First-principles data

## LaMoO4 (space group P21/c, no. 14)
HSE results
theoretical smallest direct gap: 1.61 eV
theoretical band gap in the presence of spin-orbit coupling: 1.58 eV
calculated density: 6.22 g/cm³
energy relative to competing phases: 84 meV per atom

## Na3WN3 (space group Cc)
HSE06+D3 results
theoretical smallest direct gap: 3.00 eV
calculated density: 4.85 g/cm³
energy relative to competing phases: -63 meV per atom

## MgHfF6 (space group Fm-3m, no. 225)
HSE results
theoretical smallest direct gap: 9.73 eV

## double perovskite strontium yttrium niobate
r²SCANh results
theoretical smallest direct gap: 4.75 eV
theoretical band gap in the presence of spin-orbit coupling: 4.71 eV
calculated density: 5.37 g/cm³
energy relative to competing phases: -34 meV per atom
experiment: band gap 3.9 eV (powder, diffuse reflectance)

## Li2Sn2S3 (space group C2/m, no. 12)
HSE results
theoretical smallest direct gap: 1.57 eV

## Sr3Sb2Te2S4 (space group R-3m, no. 166)
HSE results
theoretical smallest direct gap: 1.27 eV

## PbGa2Te2Se2 (space group Cccm)
HSE results
theoretical smallest direct gap: 1.98 eV

## strontium diarsenate (space group C2/m, no. 12)
r²SCAN results
theoretical smallest direct gap: 4.40 eV